compound & space group & case & experiment & theory & remark & volume [Å³/atom] \\
\hline
LaCoAl6 & P4/mmm & - & - & LDA & - & 17.9 \\
PdPt3Zn4 & P4/mmm & - & - & LDA & - & 13.6 \\
Cs2KZrOH5 & I4mm, No. 107 & - & - & PBEsol & - & 20.0 \\
ordered Pt2Ge0.5Si0.5 & P4/mmm, No. 123 & - & - & r2SCAN-L & - & 16.4 \\
Sc2SrSnO6 (scandium strontium tin oxide) & R3, No. 146 & - & - & SevenNet-0 (machine-learned potential) & - & 13.3 \\
Y4CS2 & Cmmm, No. 65 & - & - & HSE03 & - & 22.5 \\
Y-Zn-Co compound YZn3Co2 & Cmmm, No. 65 & - & - & r²SCAN & - & 15.3 \\
CsScTe2 (cesium scandium telluride) & C2/c, No. 15 & - & - & LDA & - & 41.0 \\
InSb3SSe5 & Cm, No. 8 & - & - & PET-OMAD-S+D3(BJ) (machine-learned potential) & - & 24.0 \\
Ti-Mn-Ga compound TiMn2Ga & Fm-3m, No. 225 & - & - & r2SCAN+rVV10 & doubtful & 14.0 \\
α-Al4SiC4 & - & - & volume 11.20 Å³/atom (298 K, diffraction) & PET-OMAD-S (machine-learned potential) & - & 11.2 \\
MgZrO3 (magnesium zirconium oxide) & R-3c, No. 167 & - & - & PBEsol & - & 12.0 \\
In4Bi3Se & I-42m & - & - & PBEsol & - & 36.8 \\
Ra2YPO6 & Fm-3m & - & - & r²SCAN & - & 13.5 \\
BaMg2AsBi & P3m1, No. 156 & - & - & r²SCAN & - & 30.5 \\
BAl3P3Sb & P3m1 & - & - & r²SCAN & - & 20.3 \\
ZrSi (zirconium silicide) & P21/m, No. 11 & - & ZrSi (Cmcm): volume 17.49 Å³/atom (diffraction) & optB86b-vdW & - & 17.6 \\
GaAlSSe2 & Cc, No. 9 & (001) biaxial strain, ε = -3% & - & OFR2 & - & 22.3 \\
BaPtSn2Si & I4mm & - & - & PBEsol & - & 23.8 \\
ordered MgS0.2Se0.8 & R3m, No. 160 & - & - & HSE06 & - & 25.6 \\
La6LuScO2 (lanthanum lutetium scandium oxide) & Fm-3m, No. 225 & (001) biaxial strain, ε = -1% & - & rMS-RPBEl & - & 26.9 \\
NaCl-type GaTe & - & - & GaTe (C2/m): volume 29.94 Å³/atom (diffraction) & rSCAN & - & 25.3 \\
Hf-Zr-Zn-In compound HfZrZnIn & I4/mmm, No. 139 & at 15 gigapascals & - & HSE06 & - & 17.8 \\
Sr3PN & Cm, No. 8 & - & - & r²SCAN & - & 27.6 \\
TiMo5Ge2 (titanium molybdenum germanide) & P-4m2, No. 115 & - & - & TM & - & 15.0 \\
ordered In0.8Ga0.2As0.2Sb0.8 & Imm2, No. 44 & (001) biaxial strain, ε = -2.4% & - & PBEsol & - & 31.3 \\
Mg-Al compound MgAl3 & Pm-3m, No. 221 & - & - & SCAN & - & 17.3 \\
half-Heusler TiCoAs & - & at 12 gigapascals & - & r²SCAN & - & 13.6 \\
MoAuZn & P4mm & - & - & HSE06 & - & 15.6 \\
Ca-Au-Bi compound Ca2AuBi & Immm, No. 71 & - & - & HISS & - & 27.6 \\
Ba2Cu3O5 (barium copper oxide) & Cmmm, No. 65 & - & - & HSE06 & - & 15.0 \\
Ti4WRu3 & P4/mmm & - & - & LDA & - & 14.2 \\